crystal, space group, lab value, method, volume [Å³ per atom]
tungsten trioxide, P63, WO3 (P21/c): volume 13.24 Å³/atom (diffraction), r2SCAN, 14.9
Cd6Cs6Te11, P1, -, r2SCAN+rVV10, 40.4
scandium oxide, Pbcn, "Sc2O3 (Ia-3): volume 11.89 Å³/atom (296 K, diffraction)", r2SCAN, 11.3
Al3MnNi2, Cmmm, -, r2SCAN, 12.4
titanium borate, C2/c, TiBO3 (R-3c): volume 9.42 Å³/atom (diffraction), r2SCAN+U, 9.5
CdZn3BiSb7, P21, -, r2SCAN+rVV10, 32.2
La2NiI, P63/mmc, -, PBEsol, 29.7
Be2F8Li3Na, Pmma, -, r2SCAN, 9.9
AuIn3Pt2Sn3, P3m1, -, r2SCAN+rVV10, 22.4
Cu3O2Tl, C2/m, -, r2SCAN+U, 16.1
NO3S4TaZr3, C2/m, -, r2SCAN, 13.6
ilmenite O3SnTi, -, -, r2SCAN, 16.1